DFT results

formula & space group & system & functional & remark & result & lab value \\
\hline
GeSi₃ & Fmm2 & ε_[001] = -1%, uniaxial & Tersoff (force field) & without LO-TO splitting & maximum zone-center phonon frequency (no LO-TO splitting) 552 cm⁻¹ & Si0.75Ge0.25 (diamond-type random alloy, Fd-3m): highest zone-centre phonon 502 cm⁻¹ (film, 300 K, Raman scattering) \\
Zr₂PbBaO₆ & Pmm2 & biaxially strained by +3% in the (001) plane & PW91 & - & mean atomic volume 15.7 Å^3/atom & - \\
WMo2 & Fmmm & -0.75% biaxial strain in the (001) plane & GGA-PBE & - & density of states within about 0.2 eV of the Fermi energy 0.546 states/eV per atom; ⟨v_F⟩ 7.635 10⁵ m/s; strain energy 2.734 meV atom⁻¹; half-trace of the in-plane stress tensor (compression negative) -3.538 GPa & - \\
MoCr₂O₉ & Cmmm & - & GGA-PBE & - & density ρ 3.491 g/cm³; mean nearest-neighbor separation 1.819 angstrom; a-axis length 7.014 angstrom; b lattice parameter 12.60 angstrom; cell parameter along the c axis 3.702 angstrom; ⟨d_NN⟩ (Cr site, 6-fold coordination) 1.819 angstrom & - \\
Ti₃C₂Sn MAX phase & - & - & LDA (VWN) & - & density of states within about 0.4 eV of the Fermi energy 0.345 states/eV per atom & - \\
Ga4PAs3 & P3m1 & - & PW91 & - & directionally averaged hole effective mass (harmonic mean) 0.076 m₀ & - \\
rhombohedral AlLaO₃ & R3̄c & ε_[0001] = +1%, uniaxial & HSE06+D3(BJ) & - & computed min. direct gap 5.598 eV & unstrained AlLaO3 (R-3c): band gap 5.6 eV (single crystal, optical measurement) \\
ZrHf₂C₃ & P3̄m1 & with the lattice vectors of Hf₂TiC₃ & WC & - & computed band gap E_g 0.00 eV & - \\
Ni₆PtMn & Fm3̄m & ε_[001] = +1.5%, uniaxial & GGA-PBE & - & computed band gap E_g 0.00 eV & - \\
TaMoSe2Te2 & P3m1 & +2.4% biaxial strain in the (0001) plane, other dimensions held & WC & - & computed band gap E_g 0.00 eV & - \\
ZnMgO₂ & P3m1 & biaxially strained by +3.6% in the (0001) plane & HSE06@PBE & - & computed band gap E_g 3.34 eV & ZnMgO2 (alloy, P63mc): band gap 4.5 eV (film) \\
SnCu & P6/mmm & - & RPBE & - & density of states within about 0.2 eV of the Fermi energy 0.430 states/eV per atom & - \\
Bi₂Sb₂SeTe₅ & Cm & - & PBE+D3(BJ) & - & ΔE_f -0.14 eV atom⁻¹ & - \\
Hf5Ti3N8 & C2/m & +5.4% shear strain between [010] and [001] & AM05 & - & density of states within about 0.4 eV of the Fermi energy 0.351 states/eV per atom & - \\
Zn₂HgCdTe₄ & I4̄ & +2.25% [110] uniaxial strain, lateral dimensions fixed & PET-OMat-S (machine-learned potential) & - & strain energy 3.414 meV atom⁻¹; uniaxial normal stress (compression negative) 1.442 GPa & - \\
GeHf5N8 & I-4 & -0.75% biaxial strain in the (001) plane & GGA-PBE & - & directionally averaged hole effective mass (harmonic mean) 1.618 m₀; strain energy 0.716 meV atom⁻¹; half-trace of the in-plane stress tensor (compression negative) -0.957 GPa & - \\